Calculated properties

| Compound | Space group | System | Functional | Remark | Result | measured |
|---|---|---|---|---|---|---|
| orthorhombic HfS$_3$Sn | Cmc2$_1$ | - | r2SCAN+rVV10 | - | m*$_{DOS}$,e 2.89 m_0; lightest principal electron mass 0.37 m_0; electron effective mass in the heaviest direction 5.02 m_0; vertical energy gap from the conduction band edge to the next band up 0.12 eV; hole DOS mass 1.87 m_0; smallest principal effective mass of holes 0.69 m_0 | - |
| orthorhombic BiBr$_2$F$_2$Na | Pmma | - | PBE+D3 | - | largest principal effective mass of holes 20.43 m_0; hole DOS mass 8.17 m_0; separation ΔE between the top valence band and the next lower band at the hole band edge 0.05 eV; closest approach in energy of the top valence band to the next lower band around the VBM 0.00 eV; average effective mass m* of the heavier charge carrier relative to that of the lighter one 2.32; average effective mass of the heavier carrier 2.38 m_0 | - |
| tetragonal Br$_2$LuNdO$_2$ | P4/nmm | - | r²SCAN | 4f moments left out | total magnetic moment per atom 0.0 μ_B/atom | - |
| NiAs-type ScTe | P63/mmc | - | GGA-PBEsol | - | ΔE$_f$ -1.2 eV atom⁻¹ | - |
| orthorhombic Au$_2$BaP$_4$ | Fddd | - | r2SCAN+rVV10 | - | volume 23 Å3/atom | volume = 22.54 Å³/atom (293 K, diffraction) |
| fergusonite lanthanum niobate | C2/c | - | r²SCAN | - | low-frequency dielectric constant 24 | static permittivity = 19.3 (ceramic, microwave frequency) |
| Cs3(PF6)2I | R-3c | - | r²SCAN | - | volume 22 Å3/atom | - |
| hexagonal CuScSn | P6$_3$mc | - | r²SCAN | - | density ρ 6.59 g/cm^3; decomposition energy (negative if stable) 18 meV atom⁻¹; E$_{coh}$ 4.32 eV atom⁻¹; density of states at the Fermi level 0.15 per eV per atom | - |
| monoclinic As$_4$B$_2$O$_{17}$Si$_4$ | Cm | - | r2SCAN+rVV10 | - | volume 13 Å3/atom | - |
| rhombohedral LuO$_8$S$_2$Tl | R-3 | gap: HSE06, wavelength: 589, thickness: 500 | an independent-particle absorption spectrum with spin-orbit coupling (PBE, with HSE06's shift) | - | V$_d$ (with SOC) 52.0 | - |
| orthorhombic OsSeSn | Pmn2$_1$ | - | r2SCAN+rVV10 | - | total magnetic moment per atom 0.0 μ_B/atom | - |
| orthorhombic AgBiSe$_2$ (silver bismuth selenide) | Fdd2 | - | r2SCAN+D4 | - | total magnetic moment per atom 0.0 μ_B/atom | - |
| NaNb2Te4 | P3m1 | - | r2SCAN, from the optical spectrum | - | intraband plasma frequency 1.91 eV | - |
| rhombohedral N$_3$PaSn | R3c | - | HSE | - | theoretical bandgap 3.2 eV | - |
| tetragonal Ag$_4$Mg | I4/m | - | r²SCAN | - | ΔE$_f$ -0.1 eV atom⁻¹ | - |
| Te3Cl2 | P2/c | - | r2SCAN+D4 | - | ΔE$_f$ -0.4 eV atom⁻¹ | Te3Cl2 (P21/c): formation enthalpy = -154.14 kJ/mol (298.15 K, e.m.f.) |